Computed values

Q: What does PBEsol give for B3 zinc(II) oxide?
A: The elastic constant C44 is 64.21 GPa, the νH is 0.375, the polycrystalline P-wave velocity is 5.889 km/s, the aggregate shear-wave velocity VS is 2.633 km/s and the Debye temperature from elastic constants is 388.0 K.
When ZnO (P63mc) is measured, the Poisson's ratio is 0.35. When ZnO (hexagonal, point group 6mm, P63mc) is measured, the longitudinal speed of sound is 6400 m/s (single crystal, extensional mode). When ZnO (zincite, P63mc) is measured, the transverse speed of sound is 2.803 km/s (polycrystal, 298 K, 99% dense, ultrasonic interferometry) and the Debye temperature is 410 K (from elastic constants).

Q: What does PBEsol give for ordered Rb0.5K0.5F (P4/mmm, #123) (remark: doubtful)?
A: The hole effective mass (harmonic mean over directions) is 2.323 m_e.

Q: What does PBE+D3 give for Ga3BP4 (P-43m, #215)?
A: The hole effective mass (harmonic mean over directions) is 0.312 m_e.

Task: estimate the HSE03 result for BN (P-6m2) (-1.5% biaxial strain in the (0001) plane).
Answer: computed minimum vertical band gap 5.701 eV
As measured, BN (hexagonal (layered), P63/mmc) has a smallest direct gap of 6.42 eV (film, 300 K, photocurrent excitation spectroscopy).

Q: What does revPBE give for wurtzite CdSe (P63mc) (at 1 GPa)?
A: The hole effective mass (harmonic mean over directions) is 0.211 m_e.
Experimentally, CdSe (wurtzite, P63mc) at ambient pressure has a hole mass of 0.63 m_e (density-of-states, valence band v1).

Task: estimate the PBEsol result for cubic barium fluoride (under an applied pressure of 2.5 GPa).
Answer: unit-cell parameter a 6.088 Å, D_calc 5.162 g/cc, ⟨dNN⟩ 2.636 Å, minimum first-shell coordination distance d_min of Ba 2.636 Å, longest Ba–neighbour distance in the first coordination sphere 2.636 Å and volume change -3.653 %
When BaF2 (Fm-3m) at ambient pressure is measured, a = 6.184 Å (single crystal). When BaF2 (fluorite, Fm-3m) at ambient pressure is measured, the density is 4.88 g/cm³ (single crystal, theoretical (X-ray) density).

Task: estimate the PET-OMAD-S (machine-learned potential) result for niobium subcarbide (P-3m1, #164) (under an applied pressure of 3 GPa).
Answer: mean atomic volume 14 A^3/atom

Q: What does HSE06@PBE give for ordered Ga0.5Al0.5As (P3m1, #156)?
A: The computed minimum vertical band gap is 1.464 eV.

Q: What does PBEsol give for TiTaRhAl (P4mm)?
A: The bulk elastic modulus is 169 GPa.

Task: estimate the r2SCAN result for cubic perovskite CsHgF3 (Pm-3m, #221).
Answer: electron band mass 0.35 m_e

Task: estimate the r²SCANh result for Na3LiBr4 (Pm-3m) (remark: doubtful: it includes the strain energy of another functional's geometry).
Answer: ΔE_mix vs. Fm-3m NaBr and Fm-3m LiBr 17.48 meV atom⁻¹

Task: estimate the LDA result for BaMg2Sb2 (P-3m1, #164) (lattice fixed to that of BaMg2Bi2).
Answer: bulk elastic modulus 33 GPa